Calculated properties

- B₂O₃ (R3̄c, #167), two-dimensional crystal, 4 layers: HSE06@PBE calculated electronic band gap 6.84 eV; vs expt.: bulk B2O3 (phase not stated): band gap 9.0 eV
- scheelite-type AgReO₄ (001) surface, 5.8 Å film: GGA-PBE calculated electronic band gap 2.28 eV
- BaCl2 (P-62m), (10-10) surface, 20.7 Å film: PBE0@PBE calculated electronic band gap 6.72 eV
- tungsten molybdenum oxide WMoO₆ (Pm, #6), two-dimensional crystal, 2 layers: r²SCAN calculated electronic band gap 0.99 eV
- palladium niobium sulfide PdNb₂S₆ (C2/m, #12), two-dimensional crystal, 1 layer: rev-vdW-DF2 calculated electronic band gap 0.00 eV
- BiSb₃I₁₂ (R3, #146): HSE calculated electronic band gap 2.62 eV
- 4H-ZnSe (101̄0) surface, 10.3 Å film: HSE06@PBE calculated electronic band gap 2.41 eV; vs expt.: bulk ZnSe (F-43m): band gap 2.58 eV (298 K)
- cristobalite-type GeO₂ (001) surface (P4₁2₁2, #92), 9.0 Å film: HSE06@PBE calculated electronic band gap 3.79 eV; vs expt.: bulk GeO2 (rutile, P42/mnm): band gap 4.68 eV
- zinc hafnium oxide Zn₂HfO₄ (Fd3̄m, #227): HSE06@PBE calculated electronic band gap 4.52 eV
- intermetallic YCu (Pm3̄m, #221): MS2 calculated electronic band gap 0.00 eV; vs expt.: band gap 0 eV (B2 (CsCl type), a metal, no gap)
- EuZn₂PAs (112̄0) surface (P3m1, #156), 4.1 Å film: GGA-PBEsol calculated electronic band gap 0.25 eV
- chalcopyrite AgGaSe2 (I-42d): GGA-PBEsol calculated electronic band gap 0.23 eV; vs expt.: band gap 1.83 eV (direct)
- InGaAl3P2As3 (Cm): PBE+D3(BJ) calculated electronic band gap 1.31 eV
- magnesium tin oxide MgSn₅O₆ (Pmm2, #25): PBEsol+D3(BJ) (remark: doubtful: the gap is so narrow that the bands may be crossed or inverted) calculated electronic band gap 0.05 eV
- ZrNbN2 (P-6m2), (11-20) surface, 7.7 Å film: r²SCAN calculated electronic band gap 0.00 eV
- α-SnS (Pnma): GGA-PBE calculated electronic band gap 0.89 eV; vs expt.: band gap 1.01 eV (powder, diffuse reflectance spectroscopy)